1. indium gallium telluride InGaTe2 (I4/mcm, No. 140), -1.5% uniaxial strain along [100], other dimensions held: BEEF-vdW (remark: without LO-TO splitting) highest zone-center phonon 206 cm-1
2. t-zirconia: DFT (PBEsol) (remark: without LO-TO splitting) highest zone-center phonon 641 cm-1 [experiment: highest zone-centre phonon = 648 cm⁻¹ (tetragonal, powder, Raman spectroscopy)]
3. titanium telluride Ti2Te (P63/mmc, No. 194): PET-OMAD-S (machine-learned potential) (remark: without LO-TO splitting) highest zone-center phonon 328 cm-1
4. Ca-Pd-Ag compound CaPdAg4 (F-43m, No. 216): MACE-MPA-0 (machine-learned potential) (remark: without LO-TO splitting) highest zone-center phonon 219 cm-1
5. Ag-Al compound Ag8Al (I4/mmm, No. 139), +3% biaxial strain in the (110) plane, other dimensions held: EAM (force field) (remark: without LO-TO splitting) highest zone-center phonon 181 cm-1
6. Pd-Ni-Al compound PdNi2Al (P4/mmm, No. 123), -1% uniaxial strain along [001]: DFT (r2SCAN) (remark: without LO-TO splitting) highest zone-center phonon 306 cm-1
7. Mg2La2Pd (I4/mmm), on the lattice of Mg2Sc2Pd: DFT (PBEsol) (remark: without LO-TO splitting) highest zone-center phonon 298 cm-1
8. AsF3 (Ama2): MACE-MPA-0+D3(BJ) (machine-learned potential) (remark: doubtful: it relaxed to a cell whose proportions differ from the given one's by over 8%; without LO-TO splitting) highest zone-center phonon 659 cm-1
9. HgZn2CdSSe3 (Cm, No. 8), +1.5% biaxial strain in the (001) plane, other dimensions held: DFT (r2SCAN) (remark: without LO-TO splitting) highest zone-center phonon 258 cm-1
10. Sb2O2S (C2/c, No. 15): DFT (r2SCAN) (remark: without LO-TO splitting) highest zone-center phonon 558 cm-1
11. delafossite copper aluminum oxide (R-3m, No. 166), +2% uniaxial strain along [0001]: DFT (r2SCAN) (remark: without LO-TO splitting) highest zone-center phonon 744 cm-1 [experiment: unstrained CuAlO2 (rhombohedral delafossite, R-3m): highest zone-centre phonon = 767.2 cm⁻¹ (Raman spectroscopy)]
12. Ti-Cu-Al compound Ti2CuAl3 (R-3m, No. 166), +1.5% biaxial strain in the (11-20) plane: DFT (r2SCAN) (remark: without LO-TO splitting) highest zone-center phonon 524 cm-1